Computed values

Calculations on NbVFe (space group P4/mmm) (superlattice, 1/1 stacking) with r2SCAN (remark: doubtful) yield an isotropic Poisson ratio (VRH) of 0.292, a longitudinal sound velocity v$_l$ (polycrystalline) of 5.861 km s⁻¹, a transverse sound velocity v$_t$ of the polycrystalline aggregate of 3.177 km s⁻¹ and a Debye temperature from elastic wave velocities of 432.9 K.

Calculations on BaAg$_2$ (space group P6/mmm) with PBEsol+D3(BJ) yield an electronic DOS in a window of about ±0.4 eV centered on the Fermi energy of 0.432 states/eV per atom.

Experiment gives Ti3Sn (Cmcm) a = 5.87, b = 10.37, c = 4.76 Å (93 K, powder X-ray diffraction, on the paper's own axes). Experiment gives Ti3Sn (P63/mmc) a density of 6 g/cm³. Calculations on Ti3Sn (space group Cmcm) with r2SCAN yield a lattice constant a of 5.733 Å, a unit-cell parameter b of 10.49 Å, a unit-cell edge length c of 4.735 Å, a D$_{calc}$ of 6.117 g/cm³, a mean nearest-neighbour (NN) spacing of 2.818 Å and an average distance from Sn to its 12 nearest neighbors of 2.940 Å.

Calculations on TaAsP (space group Cm) with PET-OMAD-S (machine-learned potential) yield a bulk modulus B of 147 GPa.

Calculations on LaYPt$_4$Ga$_4$ (space group P4mm) (superlattice, 1/1 stacking) with WC yield an electronic DOS in a window of about ±0.4 eV centered on the Fermi energy of 0.580 states/eV per atom.

With SCAN+rVV10, we obtain for Hf$_3$Zr$_3$FeSe$_2$ (space group P$\bar{6}$2m) (superlattice, 1/1 stacking) an electronic DOS in a window of about ±0.4 eV centered on the Fermi energy of 0.699 states/eV per atom.

Calculations on Mg$_4$NiPdAl$_2$ (space group P$\bar{6}$m2) (superlattice, 1/1 stacking) with BLYP yield an electronic DOS in a window of about ±0.4 eV centered on the Fermi energy of 0.340 states/eV per atom.

Calculations on a sheet of Ga2TeSe with HSEsol yield a computed E$_g$^dir of 2.050 eV.

Calculations on AgCdInS$_3$ (space group Cm) with HSE06 yield a computed band gap E$_g$ of 1.3 eV.

In the lab, Ni2In3 (P-3m1) shows a formation enthalpy of -104 kJ/mol (at 298 K). With LAK, we obtain for Ni$_2$In$_3$ (space group P$\bar{3}$m1) (remark: doubtful: it includes the strain energy of another functional's geometry) an enthalpy of formation of -0.1 eV per atom.

With PBEsol, we obtain for Cs$_2$NiRhS$_4$ (space group P2/m) (superlattice, 3/3 stacking) an enthalpy of formation of -0.7 eV per atom.

Calculations on TaWRh$_4$Ni$_2$ (space group Cm) (superlattice, 2/2 stacking) with r2SCAN yield an average volume per atom of 14 Å³/atom.

Calculations on Co6NiPt (space group P4/mmm) (1 + 1 superlattice) with MACE-MPA-0 (machine-learned potential) yield a shear modulus (VRH average) of 106.8 GPa, a Hill-averaged Young's modulus of 273.2 GPa, an elastic stiffness constant C$_{11}$ of 385.8 GPa, an elastic stiffness constant C$_{12}$ of 82.72 GPa, an elastic stiffness constant C$_{13}$ of 163.1 GPa and an elastic stiffness constant C$_{33}$ of 267.1 GPa.

With PET-OMat-S (machine-learned potential), we obtain for CaLaCu2Si2Ge2 (space group Cm) (2 + 2 superlattice) an average volume per atom of 19 Å³/atom.

Calculations on Ag$_2$SiSSe$_2$ (space group Cmc2$_1$) with LAK yield a strong-absorption onset (α = 10 μm⁻¹) of 2.595 eV, a 589 nm reflectivity of 24.36 %, a refractive index at a wavelength of 589 nm of 2.948, an extinction coefficient at 589 nm of 0.047, a refractive index at a wavelength of 193 nm of 2.178 and an extinction coefficient at 193 nm of 1.534.

Calculations on a sheet of Ag2BrI (two layers, turned 180°, I over Br) with HSE06@PBE yield a computed band gap E$_g$ of 2.3 eV.

Calculations on Ti$_4$Fe$_3$Ir (space group P4/mmm) with LDA yield a total magnetic moment per atom of 0.0 Bohr magnetons per atom.

With MACE-MPA-0 (machine-learned potential), we obtain for PdPtZn$_2$O$_4$ (space group R$\bar{3}$m) (superlattice, 1/1 stacking) a bulk modulus B of 122 GPa.

Calculations on LaGdTa$_2$O$_8$ (space group P$\bar{1}$) (superlattice, 2/2 stacking) with r2SCAN yield a maximum local spin moment of 6.752 Bohr magnetons.

Calculations on Pd$_2$NiPtSi$_2$ (space group P$\bar{4}$m2) (superlattice, 1/1 stacking) with AM05 (remark: doubtful: it includes the strain energy of another functional's geometry) yield an enthalpy of formation of -0.7 eV per atom.

With PBEsol, we obtain for SrInBi2 (space group P4/mmm) an average volume per atom of 30 Å³/atom.

With LDA, we obtain for TiNbCo$_2$Cu$_2$ (space group P$\bar{3}$m1) an electronic DOS in a window of about ±0.4 eV centered on the Fermi energy of 0.976 states/eV per atom.

With MACE-MPA-0 (machine-learned potential), we obtain for Co3Pt (space group I4/mmm) a shear modulus (VRH average) of 113.7 GPa, a Hill-averaged Young's modulus of 292.0 GPa, an elastic stiffness constant C$_{11}$ of 329.2 GPa, an elastic stiffness constant C$_{12}$ of 176.6 GPa, an elastic stiffness constant C$_{13}$ of 168.0 GPa and an elastic stiffness constant C$_{33}$ of 348.4 GPa.

Calculations on NiAl$_2$ (space group Fm$\bar{3}$m) with PBEsol yield an isotropic Poisson ratio (VRH) of 0.301, a longitudinal sound velocity v$_l$ (polycrystalline) of 6.804 km s⁻¹, a transverse sound velocity v$_t$ of the polycrystalline aggregate of 3.631 km s⁻¹ and a Debye temperature from elastic wave velocities of 491.0 K.